DFT results

Within r²SCAN, ScBeGa [P6₃/mmc] is found to have a net magnetic moment of 0.00 μB per atom.

SnRu₂TeS₂ [Pc] was studied in GGA-PBE, where its net magnetic moment equals 0.00 μB per atom.

Within GGA-PBE, LiVCo2 [Fm-3m] is found to have a net magnetic moment of 0.00 μB per atom.

Mn₅VN₄ [Cmmm] was studied in r²SCAN, where its net magnetic moment equals 0.17 μB per atom.

Na₃AgO₂ [Ibam] was studied in GGA-PBE, where its net magnetic moment equals 0.00 μB per atom.

Within r2SCAN+D3, calcium selenogallate [I4̄] is found to have a net magnetic moment of 0.00 μB per atom.

Within r²SCAN, FeRuPt6 [Pm-3m] (remark: the magnetic order is undecided) is found to have a net magnetic moment of 0.46 μB per atom.

Within r²SCAN, Sc₃Nb₂Si₄ [P2₁/c] is found to have a net magnetic moment of 0.00 μB per atom.

Within r2SCAN+rVV10, K3Au3As2 [R-3m] is found to have a net magnetic moment of 0.00 μB per atom.

Within r²SCAN, KBe2F5 [C2] is found to have a net magnetic moment of 0.00 μB per atom.

Cs₇V₂F₁₁ [P6̄] was studied in r2SCAN+U, where its net magnetic moment equals 0.00 μB per atom.

LiMn₂ScO₆ [R3] was studied in r2SCAN+U (remark: the magnetic order is undecided), where its net magnetic moment equals 0.60 μB per atom.

Within r²SCAN, TlMn₃AlO₈ [R3̄m] (remark: the magnetic order is undecided) is found to have a net magnetic moment of 0.00 μB per atom.

Experiment gives USeS (Pnma) a net moment of 0.363 μB/atom (at 2 K, by SQUID magnetometry, on a single crystal). Within r²SCAN, USeS [P6̄2m] is found to have a net magnetic moment of 0.00 μB per atom.

Within r²SCAN, ScOs₂ [Fd3̄m] is found to have a net magnetic moment of 0.00 μB per atom.

Within r²SCAN, BeTiN₂ [P3̄m1] is found to have a net magnetic moment of 0.00 μB per atom.